Calculated properties

(010) Pt3NiSi4 surface in P21/m, no. 11, film 5.3 angstroms in thickness by PBEsol → D(E) averaged from about 0.2 eV below to about 0.2 eV above E_F 0.449 states/eV per atom
Al2TeSe, neutral Te vacancy in a sheet, 36-atom cell, chemical potentials of the pure elements by PBE (remark: doubtful: it includes the strain energy of another functional's geometry) → ΔE_f 1.75 eV
rhombohedral Th2Co17, neutral Th vacancy, 38-atom simulation cell, Co-rich chemical potentials by MACE-MPA-0 (machine-learned potential) → ΔE_f 4.09 eV
BiSb5Se3Te6 in Cm, no. 8 by PET-OMat-S+D3(BJ) (machine-learned potential) (remark: without LO-TO splitting) → highest optical phonon frequency at Γ 176 cm^-1
WMo3S6Se2 in P3m1, no. 156, Se-site Sb (next to 3 W), 1 out of 6 by MACE-MPA-0+D3(BJ) (machine-learned potential) → substitution energy E_sub 1.54 eV
rutile-type PdF2 in P42/mnm, no. 136 by PBEsol → enthalpy of formation -1.00 eV atom⁻¹; vs experiment: formation enthalpy = -495 kJ/mol (at 298 K, by solution calorimetry)
NiAl2 in P-3m1, no. 164 by r²SCAN+rVV10 → D(E) averaged from about 0.4 eV below to about 0.4 eV above E_F 0.409 states/eV per atom
Ga2Al2AsP3 in Fmm2, no. 42 by GFN1-xTB (tight binding) → average volume per atom 22.0 Å3/atom
CuPt-ordered In2AsSb, Sb-site Te, 1 out of 7 by PBE → D(E) averaged from about 0.4 eV below to about 0.4 eV above E_F 0.116 states/eV per atom
(100) Ga3Al2P4As surface in Imm2, no. 44, film 5.9 angstroms in thickness by PBE → CBM depth below vacuum 4.94 eV
Ta3N5, (001) thin film, ≈10 Å thick, Ta → Sb substitution at the outermost Ta sites by HSE06@PBE → calculated E_g^dir 1.476 eV
ZrMoSe2Te2 in P3m1, no. 156, Se-site As (next to 3 Zr), 1 out of 8 by MACE-MPA-0 (machine-learned potential) (remark: doubtful: it includes the strain energy of another functional's geometry) → substitution energy E_sub 1.67 eV
In2Ga6Te2SbSe5 in Pm, no. 6, near configuration by PBE+D3(BJ) → binding energy E_b of the defect pair (negative for attraction) -0.008 eV
Mg2SiGeO6 in R3, In substituting for Si, 1 in 4 by LDA → net magnetic moment of the simulation cell (spin only) 0.999 Bohr magnetons, largest local spin magnetic moment μ_spin 0.080 Bohr magnetons
Ti2WSe3Te3, two-dimensional (2D) nanosheet by r2SCAN → D(E) averaged from about 0.4 eV below to about 0.4 eV above E_F 0.618 states/eV per atom, mean 2D Young's modulus 64.69 N/m
V3B2 in P4/mbm by r2SCAN → D(E) averaged from about 0.2 eV below to about 0.2 eV above E_F 0.330 states/eV per atom